With SG4, we obtain for a (110) thin film of CdSiSb2 (thickness ≈ 9 Å, indices referred to the ordered cell, As substituted for the outermost Sb) an ionization potential of 4.7 eV.

Calculations on the (110) surface of NaO2Cl (C2/c, #15) (12.9 Å slab) with PBEsol yield an ionization potential of 4.8 eV.

Calculations on a (11-20) thin film of Ca2SF2 (thickness ≈ 10 Å, indices referred to the ordered cell, Sr substituted for the outermost Ca) with PBEsol yield an ionization potential of 4.1 eV.

With HSE06+D3, we obtain for a sheet of AsO2 (Pnma) (1 layer) an ionization potential of 9.9 eV.

Calculations on a 2D sheet of WMo2S5Te (Cm, #8) (2-layer-thick film) with HSE12s (remark: doubtful) yield an ionization potential of 4.7 eV.

Calculations on the (100) surface of RbCuCl3 (I4/mmm, #139) (13.6 Å slab) with r2SCAN yield an ionization potential of 6.4 eV.

Calculations on the (110) surface of LaCoPdP2 (P4/nmm, #129) (4.1 Å slab) with HSE06 yield an ionization potential of 3.5 eV.

Calculations on the (010) surface of CaIrO4 (P21/c, #14) (10.3 Å slab) with r2SCAN yield an ionization potential of 5.0 eV.

With r2SCAN+D3(BJ), we obtain for the (100) surface of SrO2 (Cmcm, #63) (5.2 Å slab) an ionization potential of 4.2 eV.

Calculations on the (100) surface of Bi2O2S (Pnnm, #58) (3.8 Å slab) with SOGGA yield an ionization potential of 5.0 eV.

With r2SCAN, we obtain for the (001) surface of ordered Cs0.2Rb0.8Br (Immm, #71) (12.2 Å slab) an ionization potential of 5.6 eV.

Calculations on the (11-20) surface of RbLaS2 (R-3m, #166) (4.3 Å slab) with HSE06 yield an ionization potential of 5.4 eV.

With HSE12, we obtain for the (100) surface of LaTl5Te4 (C2/m, #12) (9.9 Å slab) an ionization potential of 4.4 eV.

With r2SCAN, we obtain for the (11-20) surface of BiGaO3 (R-3, #148) (10.3 Å slab) an ionization potential of 6.2 eV.

With vdW-DF3-opt1, we obtain for the (11-20) surface of ZnHfN2 (R-3m) (6.6 Å film) an ionization potential of 4.7 eV.

With r2SCAN, we obtain for the (110) surface of chalcopyrite Ga0.5Al0.5As (I-42d, #122) (18.0 Å slab) an ionization potential of 5.4 eV.

Calculations on a selenium-on-iodine substitution in a sheet of RhClI2 (1/16 substitution) with LDA yield an ionization potential of 5.6 eV.

With HSE12s, we obtain for the (001) surface of monazite-type SrSeO4 (10.4 Å slab) an ionization potential of 9.0 eV.

With rVV10, we obtain for a 2D sheet of Sb6SSe3Te5 (Cm, #8) (thickness 1 layer) (remark: doubtful) an ionization potential of 5.3 eV.

With HSE06, we obtain for the (001) surface of SnN2 (Pa-3) (10.2 Å film) an ionization potential of 4.5 eV.

With HISS+SOC, we obtain for a 2D sheet of Ca2PbBr6 (C2/m, #12) (2-layer-thick film) an ionization potential of 7.9 eV.

With LDA, we obtain for the (10-10) surface of Zn3SeTe2 (P63mc, #186) (3.6 Å slab) an ionization potential of 5.5 eV.

With r2SCAN, we obtain for the (110) surface of ordered Mg0.5Zn0.5Te (I-42d, #122) (11.1 Å slab) an ionization potential of 5.8 eV.

Calculations on a sheet of ScBi4SbTe9 (Cm) (1 layer) with r2SCAN+rVV10 (remark: doubtful) yield an ionization potential of 5.6 eV.

With PBEsol, we obtain for the (010) surface of Li2TlCl3 (Immm, #71) (12.8 Å slab) an ionization potential of 6.3 eV.

Calculations on a 2D sheet of At2Br (C2, #5) (3-layer-thick film) with r2SCAN+D3(BJ) yield an ionization potential of 6.1 eV.

With HISS, we obtain for the (100) surface of β-RbCrCl3 (6.0 Å slab) (remark: not the ground state) an ionization potential of 5.8 eV.

With PBEsol+D3(BJ), we obtain for a 2D sheet of HBiSe2O6 (Cmc21, #36) (thickness 1 layer) (remark: doubtful) an ionization potential of 6.3 eV.

With vdW-DF3-opt1, we obtain for a sheet of PdTeI2 an ionization potential of 5.9 eV.

With PBEsol, we obtain for the (100) surface of BaSrZnP2 (Cmc21, #36) (4.2 Å slab) an ionization potential of 2.5 eV.

Calculations on the (110) surface of rutile TiO2 (P42/mnm) (6.5 Å film) with SCAN yield an ionization potential of 7.9 eV. Measurements on it find an ionisation energy of 8.2 eV ((110) face).

With LDA, we obtain for a 2D sheet of CdI2 (R-3m, #166) (4-layer-thick film) an ionization potential of 6.3 eV.